First-principles data

compound, symmetry, case, theory, result, measured
Dy-Au-Zn compound Dy2AuZn16, R3m, -, r2SCAN meta-GGA, K_0 99 GPa, -
BiCdO2Cl, P2_1/m, -, r2SCAN+rVV10, mean atomic volume 18.5 Å3/atom, "volume 18.65 Å³/atom (293 K, diffraction)"
Co28Al, I-43m, dilute Mo solute, r2SCAN meta-GGA, molybdenum heat of solution 0.16 eV; enthalpy of solution of Mo at saturation 0.16 eV; ΔV per Mo atom 1.8 Å³, -
CeSn3, Pm-3m, -, r2SCAN+rVV10, max. atomic moment 0.95 μ_B; magnetisation μ_0M 0.00 T; modulus of the electron spin polarization P(E_F) 0.00 %; FM stabilisation energy against the most favourable competing order -36 meV per magnetic atom, -